compound & space group & system & theory & remark & result & measured \\
\hline
ZrMo2ReS8 & Pmm2 & Fe substituting for Mo (site 2 of 2), 1 in 4 & HISS & - & density of states within about 0.4 eV of the Fermi level 0.183 states/eV per atom & - \\
TaPt4 & C2/m & neutral Ta vacancy, 30-atom cell & PBEsol & doubtful: it relaxed to a cell whose proportions differ from the given one's by over 8% & density of states within about 0.4 eV of the Fermi level 1.003 states/eV per atom & - \\
CdTe6Zn5 & P3m1, #156 & neutral interstitial zinc (Zn_i), pure-element reservoirs, 36-atom supercell & r²SCAN & - & formation energy 2.02 eV & - \\
Fe3Ge & Fm-3m & Co substituting for Ge, 1 in 8 & OFR2 & - & density of states within about 0.4 eV of the Fermi level 0.845 states/eV per atom; spin polarisation near the Fermi level -34.84 %; net spin moment of the cell 54.05 μB; largest spin moment on one atom 2.561 μB & - \\
L12 NbRh3 & - & copper-for-rhodium substitution (Cu_Rh), x_Cu = 16.7% & r2SCAN+D3(BJ)-ATM & - & density of states within about 0.4 eV of the Fermi level 0.517 states/eV per atom & - \\
F2I2O6Sn & P2_1, #4 & - & TM & - & calculated smallest direct gap 3.829 eV & band gap 4.08 eV \\
In3Te3Y10 & P-62m, #189 & neutral tellurium-on-yttrium antisite (Te_Y) (next to 3 In, 2 Te and 10 Y), 32-atom supercell & r²SCAN & - & density of states within about 0.4 eV of the Fermi level 0.770 states/eV per atom & - \\
SnGe2 & I41/amd & (001) surface, 9.0 Å film, hydrogen-capped & N12 & - & calculated band gap 0.53 eV & - \\
N2ScY & I4_1/amd, #141 & - & r²SCAN & - & mean electron effective mass 0.22 m_e & - \\
BiCa2OSbSr2 (1 0 0) & I4mm, #107 & thickness t = 4.8 Å & LDA & doubtful: it includes the strain energy of another functional's geometry & surface energy 0.90 J/m2 & - \\
ordered AuIn0.5Al1.5 & P-4m2, #115 & neutral interstitial gold (Au_i), 24-atom supercell & HSE06 & - & density of states within about 0.4 eV of the Fermi level 0.218 states/eV per atom & - \\
AsCa2MgSb & Cmc2_1, #36 & scandium-for-calcium substitution (Sc_Ca) (9-fold site), 1 out of 12 & r²SCAN & - & substitution energy 1.22 eV & - \\
Ag4AlZn5 & P4/mmm, #123 & - & r²SCAN & - & calculated band gap 0.00 eV & - \\
CaLaPt2Ni6B2 & P6/mmm & neutral La-on-Pt antisite, 36-atom cell & TASK & - & density of states within about 0.4 eV of the Fermi level 0.362 states/eV per atom & - \\
stannite-type Cu2SiTe4Zn & - & antimony-for-tellurium substitution (Sb_Te), 1 out of 16 & HSE06 & - & calculated widest gap near the Fermi level 0.626 eV; calculated gap between filled and empty levels 0.000 eV & undoped Cu2SiTe4Zn (stannite, I-42m): band gap 1.47 eV (300 K, direct) \\
Co5FeZr6 (0 1 0) & Cmmm, #65 & thickness t = 13.3 Å & HISS & - & work function 3.94 eV & - \\